Simulation summary

hcp Cd (P63/mmc)
functional: DFT-PBEsol
remark: doubtful: the k-mesh, or the interpolation on it, may be too coarse
volume: 21 Å³/atom
expt.: volume 21.59 Å³/atom (diffraction)

zinc-blende ZnS (F-43m)
functional: DFT-PBEsol
volume: 19 Å³/atom
expt.: volume 20.51 Å³/atom (diffraction)